Experimentally, unstrained Li2O (Fm-3m) has a volume of 8.19 Å³/atom (diffraction). With rigid-ion Morse (force field), we obtain for antifluorite Li₂O (+0.8% axial strain in the [110] direction) a volume per atom of 8.3 Å^3/atom.
Calculations on Ti₂VSi₃ [Amm2, No. 38] (4 GPa) with PET-OMat-S (machine-learned potential) yield a volume per atom of 13.7 Å^3/atom.
With r²SCAN+D3(BJ), we obtain for PGaSO6 [P312] a volume per atom of 9.4 Å^3/atom.
Calculations on MgZn2S3 [P-4m2] with PET-OMAD-S (machine-learned potential) yield a volume per atom of 20.3 Å^3/atom.